## Hf3NbC2N2 (space group Cmmm)
HISS+SOC results
electronic DOS in a window of about ±0.2 eV centered on the Fermi energy: 0.234 states/eV per atom

## MgMoO4 (space group I41/a)
DFT (r2SCAN) results
cell volume per atom: 10.9 A^3/atom
experimental value: MgMoO4 (C2/m): volume = 13.23 Å³/atom (293 K, diffraction)

## Al1 Ir2 Y1 Zr1 (space group #119)
r2SCAN+rVV10 results
formation enthalpy: -0.89 eV/atom

## Si6 Ti1 V1 W1 (space group #42)
DFT-PBEsol results
electronic DOS in a window of about ±0.2 eV centered on the Fermi energy: 0.305 states/eV per atom
G$_H$: 144.9 GPa
VRH Young's modulus: 345.5 GPa
Hill-averaged Poisson ratio: 0.193
polycrystalline longitudinal sound velocity: 7.783 km/s
transverse acoustic velocity v$_T$ in polycrystalline form: 4.803 km/s

## As3 I4 P1 Te4 (space group #156), +2.4% uniaxial deformation along [1-100], cell otherwise fixed
DFT (LDA) results
calculated band gap: 0.77 eV

## YSeF (space group Pnma)
DFT-PBEsol results
formation enthalpy: -2.89 eV/atom

## lithium peroxide (LiO) (space group #189), pressurized to 6 GPa
M11 results
calculated direct gap E$_g$,dir: 11.16 eV
experimental value: LiO (P63/mmc) at ambient pressure: optical gap = 3.0 eV (powder, 295 K, UV/Vis diffuse reflectance)

## Al2 Cu1 Pt1 (space group #119)
DFT-PBEsol results
room-temperature resistivity: 8.4 μΩ cm